Formation energy, by material and method

tremolite Ca2Mg5Si8O22(OH)2: calculated: DFT-LDA -3.096 eV/atom; HSE06 hybrid DFT -2.867 eV/atom; DFT (PBE) -2.738 eV/atom | lab: -12314 kJ/mol, or -3.1127 eV/atom (formation enthalpy, tremolite, 298 K, assessed database value)
A15 V3Si (Pm-3n): calculated: r2SCAN meta-GGA -0.509 eV/atom; DFT (PBE) -0.465 eV/atom; HSE06 hybrid DFT -0.558 eV/atom | lab: -36 kcal/mol, or -0.39 eV/atom (formation enthalpy, 298 K); -154.9 kJ/mol, or -0.4014 eV/atom (formation enthalpy, cubic)
Nd2TeO6 (P212121): calculated: r2SCAN meta-GGA -2.702 eV/atom | lab: -2426 kJ/mol, or -2.794 eV per atom (formation enthalpy, at 298 K, from vapour pressures and drop calorimetry)
PbBi2Te4 (R-3m): calculated: HSE06+D3 -0.307 eV/atom | lab: -150 kJ/mol, or -0.222 eV/atom (formation enthalpy)
C40 VSi2 (P6422): calculated: DFT-LDA -0.579 eV/atom; r2SCAN meta-GGA -0.465 eV/atom; HSE06 hybrid DFT -0.538 eV/atom | lab: -30 kcal/mol, or -0.434 eV/atom (formation enthalpy, 298 K)
MgSO4·4H2O (P21/c): calculated: r2SCAN+rVV10 -1.455 eV/atom | lab: -596.7 kcal/mol for MgSO4(H2O)4, or -1.438 eV/atom (formation enthalpy, 298 K)
Cr2O3 (R-3c): calculated: DFT-LDA -2.202 eV/atom; DFT (PBE) -1.975 eV/atom; PBE0 -2.364 eV/atom | lab: -1128.4 kJ/mol, or -2.339 eV/atom (formation enthalpy, hexagonal, 298 K); -1134.7 kJ/mol, or -2.3521 eV/atom (formation enthalpy, corundum, 298 K); -1130.4 kJ/mol, or -2.3432 eV/atom (formation enthalpy, rhombohedral, 298 K)
Mo2S3 (P21/m): calculated: r2SCAN meta-GGA -0.816 eV/atom; PBE0 -0.768 eV/atom; DFT (PBEsol) -0.818 eV/atom | lab: -427 kJ/mol, or -0.885 eV/atom (formation enthalpy, 298 K); -407.1 kJ/mol, or -0.84387 eV/atom (formation enthalpy, 298.15 K, from regression of equilibrium data, high-temperature equilibrium data); -407.1 kJ/mol, or -0.8439 eV/atom (formation enthalpy, monoclinic, 298 K)
C14 ZrMn2 (P63/mmc): calculated: DFT (PBEsol) -0.231 eV/atom; DFT-LDA -0.229 eV/atom; DFT (PBE) -0.171 eV/atom | lab: -74.1 kJ/mol, or -0.256 eV/atom (formation enthalpy, powder, high-temperature direct synthesis calorimetry)
Sr3Al2O6 (Pa-3): calculated: r2SCAN+rVV10 -3.272 eV/atom | lab: -3544.7 kJ/mol, or -3.3398 eV/atom (formation enthalpy, 298 K)
r-BN (R3m): calculated: rev-vdW-DF2 -1.368 eV/atom; r2SCAN meta-GGA -1.38 eV/atom; DFT-LDA -1.55 eV/atom | lab: -247.6 kJ/mol, or -1.283 eV/atom (formation enthalpy, r-BN (rhombohedral), 298 K, derived from measured w-BN to r-BN transformation enthalpy, transformation enthalpy calorimetry)
Ag2Te (P21/c): calculated: DFT (PBE) -0.043 eV/atom; HSE06 hybrid DFT -0.168 eV/atom | lab: -37.2 kJ/mol, or -0.129 eV/atom (formation enthalpy, 298 K)
ZnSO4 (Pnma): calculated: HSE06 hybrid DFT -1.505 eV/atom; DFT (PBEsol) -1.519 eV/atom; r2SCAN meta-GGA -1.566 eV/atom | lab: -980.1 kJ/mol, or -1.693 eV/atom (formation enthalpy, powder, 298.15 K, calorimetry); -982.8 kJ/mol, or -1.698 eV/atom (formation enthalpy, orthorhombic, 298 K); -981.4 kJ/mol, or -1.695 eV/atom (formation enthalpy, rhombic, 298 K)
B1 LaSb: calculated: DFT (PBE) -1.277 eV/atom; DFT-LDA -1.258 eV/atom; DFT (PBEsol) -1.255 eV/atom | lab: -261.1 kJ/mol, or -1.353 eV/atom (formation enthalpy, 300 K, direct-reaction isoperibol calorimetry); -70.8 kcal/mol, or -1.54 eV/atom (formation enthalpy, NaCl type)
Cs2MoO4 (Pnma): calculated: r2SCAN meta-GGA -2.258 eV/atom | lab: -1514.6 kJ/mol, or -2.2425 eV/atom (formation enthalpy); -1515 kJ/mol, or -2.243 eV/atom (formation enthalpy, powder, 298.15 K, solution calorimetry in CsOH solution); -1510 kJ/mol, or -2.24 eV/atom (formation enthalpy, 298 K, thermochemical tables); -1514 kJ/mol, or -2.242 eV/atom (formation enthalpy, 298.15 K, solution calorimetry)
Y5Sb3 (P63/mcm): calculated: r2SCAN meta-GGA -1.094 eV/atom; DFT (PBE) -0.973 eV/atom; DFT (PBEsol) -1.038 eV/atom | lab: -888.4 kJ/mol, or -1.151 eV/atom (formation enthalpy, powder, high-temperature direct synthesis calorimetry)